First-principles data

At the DD-r2SCANH with spin-orbit coupling level, melilite-type Ba2ZnGe2OS6 shows an excess of the least direct gap over the band gap by DD-r2SCANH of 0.00 eV. At the r2SCAN level, Tl2TaV5O16 (Pm, no. 6) shows a density of 5.35 g/cm³, an energy above competing phases of 36 meV/atom and a cohesive energy of 5.78 eV/atom. According to r2SCAN, the ordered Hf0.5Ti0.5C (10-14) surface (R-3m, no. 166) has an adsorption energy of H by r2SCAN of -0.63 eV, an adsorption energy of NH2 by r2SCAN of 0.00 eV and an adsorption energy of H less that of NH2 by r2SCAN of -0.63 eV. According to r2SCAN, Ba4Ru3O10 (Cmce) has a density of 6.69 g/cm³, an energy above competing phases of -13 meV/atom and a cohesive energy of 5.43 eV/atom. According to r2SCAN+U, Ba2SrFe2TiO8 (P4/mmm, no. 123) has a bulk modulus of 145 GPa. According to PBEsol, Mg5Rh6As6 (Im-3m, no. 229) has a volume of 16.1 Å³/atom. According to r2SCAN, the Y5ZrN6 (10-13) surface (P63/mmc, no. 194) has a surface energy of 2.17 J/m2. At the G0W0 with spin-orbit coupling level, HgCd3Ge2Si2P8 (P-4, no. 81) shows a computed band gap of 1.98 eV. At the r2SCAN+rVV10 level, Ca3Sc8Ga3S16 (R-3m, no. 166) shows a magnetic moment of 0.00 μB/atom. According to r2SCAN, the K3VO4 (100) surface (P213, no. 198) (remark: perhaps lowered by a distortion) has a surface energy of 0.39 J/m2. According to r2SCAN+D4, SbTe5 (C2221, no. 20) has a computed least direct gap of 0.56 eV. According to PBEsol, Hf12Pb5B6Bi4 (P-62m, no. 189) has a density of 12.06 g/cm³, an energy above competing phases of 56 meV/atom and a states at Fermi level of 0.39 per eV per atom. According to HSE06, Mg15RuS16 (Im-3m, no. 229) has a computed band gap with spin-orbit coupling of 2.82 eV. At the r2SCAN level, SeS3 (P21) shows a shear modulus of 3 GPa and a Young's modulus of 7 GPa. According to r2SCAN, Ba3SiO4(O2) (C2/c, no. 15) has a bulk modulus of 63 GPa. According to r2SCAN, eta-Zr3Zn3O has a volume of 15.8 Å³/atom. At the r2SCAN level, a He interstitial in Na2Pd3Pt3GeSi3 (Pm, no. 6) (remark: in a cell of 24 atoms) shows a binding energy of one added He atom of -0.75 eV and a volume that one added He atom takes up of 3.0 Å³. According to r2SCAN, Cs6Rb3Al3H4F14 (Immm, no. 71) has a density of 4.23 g/cm³, an energy above competing phases of 7 meV/atom and a cohesive energy of 4.03 eV/atom. According to r2SCAN, ThNiCu2 (R-3m, no. 166) has a mean energy of a set of vacancies of 0.41 eV. At the r2SCAN level, RbLiNb2O4 (P-3m1) shows a density of 6.17 g/cm³, an energy above competing phases of 87 meV/atom and a cohesive energy of 5.69 eV/atom. At the r2SCAN+U level, Mg4V4SiP15O48 (P1, no. 1) (remark: the magnetic order is undecided) shows a largest atomic moment of 2.18 μB, a magnetisation of 0.15 T, a size of the spin polarisation at Fermi level of 100 % and a lead of parallel spins over the best other order of 0.0 meV per magnetic atom. According to r2SCAN+U, Mg3Ge3V2O12 (I212121, no. 24) has a shear modulus of 84 GPa and a Young's modulus of 218 GPa. At the vdW-DF3-opt2 level, the (0001) surface of Pb2TaS2 (P63/mmc) shows a surface energy of 0.39 J/m2. According to a fit to the RPA's screening (on r2SCAN's bands), ordered In0.25Ga0.75N (Pmn21, no. 31) has an inverse range of the screening of 1.38 Å⁻¹. According to r2SCAN, Al2O3 (R-3, no. 148) has a bulk modulus of 191 GPa. As measured, Al2O3 (R-3c) has a bulk modulus of 253.5 GPa (295 K, Voigt-Reuss-Hill average of measured elastic constants). At the the study of doping limits (r2SCAN, against HSE06's band edges) level, sulvanite-type Cu3TaS4 (P-43m, no. 215) shows a p-type doping limit above the valence-band top of -0.24 eV and a n-type doping limit below the conduction-band bottom of 0.94 eV. According to r2SCAN, a H interstitial in ZrTaC2 (R-3m, no. 166) has a binding energy of one added H atom of -1.02 eV, a volume that one added H atom takes up of 2.3 Å³ and a change of the cell's net moment with one H atom added of 0.00 μB. At the r2SCAN level, Tl4V2O7 (P-3m1, no. 164) shows a magnetic moment of 0.00 μB/atom. According to r2SCAN+rVV10, the (001) surface of Pd8BiS (I4/mmm) has a work function of 5.25 eV. According to r2SCAN+rVV10, BaHgTe2 (P21/c) has a density of 6.57 g/cm³, an energy above competing phases of 57 meV/atom and a cohesive energy of 3.08 eV/atom. According to PBEsol, NaMo3O2N2 (P21/m, no. 11) has a computed band gap of 0.00 eV. At the a hybrid's calculation of manganese's light (HSE06 ΔSCF on r2SCAN+U's structure, scaled to measurement) level, LiCdAlF6 (P6322) shows an energy of Mn²⁺'s emission of 2.48 eV.